r²SCANh run on monoclinic RuZrGa₁₄Bi₈O₃₆ in P2, #3 finished: bandgap calculated with spin–orbit coupling (SOC) = 1.63 eV, mass density = 7.14 g/cm³, decomposition energy (negative if stable) = 24 meV atom⁻¹
r2SCAN meta-GGA run on tetragonal Ga₆Sc in P4/nbm, #125 finished: mass density = 6.12 g/cm³, decomposition energy (negative if stable) = 49 meV atom⁻¹, atomization energy per atom = 3.25 eV/atom, Fermi-level density of states = 0.18 per eV per atom
the study of doping limits (r²SCAN+rVV10, against HSE06's band edges) run on orthorhombic ordered Ga₀.₂₅Al₀.₇₅Sb in Pmn2₁, #31 finished: p-type Fermi level limit above Ev = -0.74 eV, n-type Fermi-level limit below EC = -0.08 eV
r2SCAN meta-GGA run on tetragonal AlGaMo in I4₁/amd, #141, (114) face finished: γ_surf = 2.15 J m-2
r2SCAN meta-GGA run on cubic ZnNi₂Co in Fm3̄m, #225 finished: B0 = 186 GPa
r2SCAN meta-GGA run on hexagonal In₄Y₂O₉ in P6₃cm, #185 finished: net spin moment = 0.00 Bohr magnetons per atom
r2SCAN meta-GGA run on trigonal MgCaBa₄H₁₂ in P3̄m1, #164, (011̄1) face finished: γ_surf = 0.48 J m-2
HSE06 hybrid DFT run on LaCuO3 in R-3c finished: volume per atom = 11.4 Å³/atom [measured: volume = 11.54 Å³/atom (diffraction)]